Calculated properties

Mo2CrRuN4 (P-3m1, trigonal) by HSE06 (remark: doubtful: it includes the strain energy of another functional's geometry) -> heat of formation -0.04 eV per atom
Au7Cu2 (P-62m, hexagonal) by PBEsol -> heat of formation 0.01 eV per atom
Sc6S5 (C2/m, monoclinic) by PBEsol -> heat of formation -1.86 eV per atom
Pd3NiSe8 (C2/m), sheet, 1 layer by r2SCAN-L (remark: doubtful: it includes the strain energy of another functional's geometry) -> heat of formation -0.25 eV per atom
TiCoGe2 (P4/nmm, tetragonal) by optPBE-vdW (remark: doubtful: it includes the strain energy of another functional's geometry) -> heat of formation -0.38 eV per atom
MgZnAgF5 (Cmc21) by LDA -> heat of formation -2.62 eV per atom
Ca5Pd4Ag (P4/mmm, tetragonal) by MACE-MPA-0 (machine-learned potential) -> heat of formation -0.62 eV per atom
LiF2H (R-3m, rhombohedral) by HSE06 -> heat of formation -2.42 eV per atom; vs measured: formation enthalpy -942.5 kJ/mol (298.15 K, National Bureau of Standards evaluation of thermochemical data)
Zn5CdS5Se (P2, monoclinic) by PBEsol -> heat of formation -0.76 eV per atom
Al3In2GaN2As4 (Cm) by PBEsol -> heat of formation -0.17 eV per atom
ordered Ta0.5Nb2.5Co2Cu (I4/mmm, tetragonal) by MACE-MPA-0 (machine-learned potential) -> heat of formation -0.04 eV per atom
YBO2Se (Cmc21, orthorhombic) by PBEsol -> heat of formation -2.52 eV per atom